{"compound": "tetragonal SnO", "system": "+1% (001) biaxial strain", "lab value": "unstrained SnO (P4/nmm): volume = 17.48 Å³/atom (diffraction)", "method": "DFT-LDA", "volume [Å³ per atom]": 17}
{"compound": "InB3N2As2", "space_group": "R3m", "system": "at 16 GPa", "method": "GGA-PBEsol", "lattice constant a [Å]": 3.149, "lattice constant c [Å]": 31.29, "density [g/cm³]": 6.027, "mean distance to the nearest neighbour [Å]": 1.730, "shortest distance from As to its first shell of neighbours [Å]": 1.953, "longest distance from As to its first shell of neighbours [Å]": 1.993}
{"compound": "tetragonal SrSc2NiO5", "space_group": "I4/mcm", "method": "r2SCAN meta-GGA", "largest spin moment on one atom [μB]": 1.520}
{"compound": "rhombohedral RbO3Cl", "space_group": "R3m", "method": "PBEsol+D3(BJ)", "computed band gap [eV]": 5.4}
{"compound": "natrite (Na2CO3)", "system": "+3% biaxial strain parallel to (001), zero out-of-plane strain", "method": "GGA-PBEsol", "energy relative to the unstrained cell [meV/atom]": 8.493, "mean in-plane stress, positive in tension [GPa]": 3.667}
{"compound": "orthorhombic ZnGeN2", "space_group": "Pna2_1", "method": "GGA-PBEsol", "hole mass (harmonic mean over directions) [m_e]": 0.478}
{"compound": "cubic WO3", "space_group": "Pm-3m", "method": "rVV10", "remark": "without LO-TO splitting", "highest zone-center phonon [cm⁻¹]": 574}
{"compound": "monoclinic ZrO2", "space_group": "P21/c", "lab value": "volume = 11.70 Å³/atom (diffraction)", "method": "SevenNet-l3i5 (machine-learned potential)", "volume [Å³ per atom]": 12}
{"compound": "Rb2CsScF6", "space_group": "I4/m", "system": "-2.4% biaxial strain in the (110) plane", "method": "GGA-PBEsol", "electron effective mass [electron masses]": 0.50}
{"compound": "ZrSi2C2Sn", "space_group": "Imm2", "system": "on the lattice of GeSi2C2Sn", "method": "r2SCAN meta-GGA", "density of states within about 0.2 eV of the Fermi level [states/eV per atom]": 0.554}
{"compound": "orthorhombic NiB", "space_group": "Cmcm", "lab value": "volume = 8.02 Å³/atom (diffraction)", "method": "GGA-PBE", "volume [Å³ per atom]": 8}
{"compound": "tetragonal C2SiN4", "space_group": "I-42d", "method": "PET-MAD-S 1.6 (machine-learned potential)", "volume [Å³ per atom]": 7}
{"compound": "orthorhombic CdPbSSe", "space_group": "Pmm2", "method": "GGA-PBEsol", "computed smallest direct gap [eV]": 1.256}
{"compound": "orthorhombic YScSb4", "space_group": "Amm2", "system": "-2.4% (100) biaxial strain", "method": "GGA-PBE", "density of states within about 0.2 eV of the Fermi level [states/eV per atom]": 0.581}
{"compound": "monoclinic AlB2N2P", "space_group": "Cm", "method": "GW (G₀W₀@PBE)", "computed smallest direct gap [eV]": 2.637}
{"compound": "Ga5P3As2", "space_group": "R3m", "lab value": "GaAs0.4P0.6 (alloy, F-43m): band gap = 2.1 eV (300 K)", "method": "vdW-DF2", "computed band gap [eV]": 0.7}
{"compound": "monoclinic NaOH", "space_group": "P21/m", "system": "+1.5% biaxial strain in the (010) plane", "method": "CHGNet 0.3.0 (machine-learned potential)", "remark": "doubtful", "energy relative to the unstrained cell [meV/atom]": 0.633, "mean in-plane stress, positive in tension [GPa]": 0.540}
{"compound": "cubic FeCoCuPb", "space_group": "F-43m", "method": "GGA-PBEsol", "remark": "doubtful", "density of states within about 0.2 eV of the Fermi level [states/eV per atom]": 0.446, "spin polarisation near the Fermi level [%]": -16.44}
{"compound": "monoclinic In3Cu5O4", "space_group": "Pm", "system": "at p = 2 GPa", "method": "GGA-PBE", "volume [Å³ per atom]": 16}
{"compound": "hexagonal Ge3Si", "space_group": "P-6m2", "method": "MACE-MPA-0 (machine-learned potential)", "formation energy [eV per atom]": 0.0}
{"compound": "trigonal B2NP", "space_group": "P3m1", "system": "uniaxial strain ε = +3% along [0001]", "method": "WC", "remark": "doubtful: the gap is so narrow that the bands may be crossed or inverted", "computed smallest direct gap [eV]": 0.734}
{"compound": "NiO", "system": "2D sheet, isotropic in-plane strain of +1%", "method": "GGA-PBE", "work function [eV]": 4.9}
{"compound": "In2AlP3", "space_group": "I-4m2", "method": "DFT-LDA", "elastic constant C33 [GPa]": 105.3, "elastic constant C44 [GPa]": 49.36, "Poisson's ratio (Hill average)": 0.285, "Vickers hardness (empirical estimate) [GPa]": 5.690, "longitudinal speed of sound in a polycrystal [km/s]": 5.499, "transverse speed of sound in a polycrystal [km/s]": 3.017}
{"compound": "villiaumite (NaF)", "lab value": "band gap = 11.5 eV", "method": "PBEsol+D3(BJ)", "computed band gap [eV]": 6.4}
{"compound": "trigonal LiPdO6Cl", "space_group": "P312", "method": "GGA-PBE", "electron effective mass [electron masses]": 1.57}
{"compound": "monoclinic Al2B3N3P2", "space_group": "Cm", "method": "GGA-PBE", "electron effective mass [electron masses]": 0.46}
{"compound": "trigonal K2Sn2AsSb", "space_group": "P3m1", "system": "uniaxial strain ε = -1% along [1-100]", "method": "HSE06 hybrid DFT", "remark": "doubtful: the step to a band edge, which was taken from another method's bands, may not hold here", "computed band gap [eV]": 0.5}
{"compound": "orthorhombic Si2CGe", "space_group": "Pmm2", "system": "under +2.25% shear between [100] and [001]", "method": "GGA-PBE", "density of states within about 0.2 eV of the Fermi level [states/eV per atom]": 0.134, "energy relative to the unstrained cell [meV/atom]": 2.435, "shear stress [GPa]": 2.192}
{"compound": "trigonal In3GaS4", "space_group": "P3m1", "method": "PBE+D3(BJ)", "hole mass (harmonic mean over directions) [m_e]": 0.292}
{"compound": "monoclinic PbGeSi4N8", "space_group": "Pm", "method": "PET-OMat-S (machine-learned potential)", "shear modulus (Hill average) [GPa]": 74.40, "Young's modulus (Hill average) [GPa]": 192.2, "Poisson's ratio (Hill average)": 0.292, "longitudinal speed of sound in a polycrystal [km/s]": 7.148, "transverse speed of sound in a polycrystal [km/s]": 3.874, "elastic Debye temperature [K]": 561.1}
{"compound": "HfTiSi2C4", "space_group": "P3m1", "system": "-1.5% biaxial strain in the (0001) plane", "method": "GGA-PBE", "lattice constant a [Å]": 3.207, "lattice constant c [Å]": 11.06, "density [g/cm³]": 5.572, "mean distance to the nearest neighbour [Å]": 1.953, "shortest distance from Si to its first shell of neighbours [Å]": 1.906, "longest distance from Si to its first shell of neighbours [Å]": 1.942}
{"compound": "VNbTe4", "system": "2D sheet", "method": "DFT-LDA", "formation energy [eV per atom]": -0.3}